Simulation summary

With SevenNet-0 (machine-learned potential), we obtain for Mn3Ir (space group P63/mmc) a volume of 11.8 Å³ per atom.
Calculations on cubic perovskite CaTiO<sub>3</sub> with PET-OMat-S (machine-learned potential) yield a volume of 11.8 Å³ per atom. In the lab, CaTiO3 (Pnma) shows a volume of 11.18 Å³/atom (diffraction).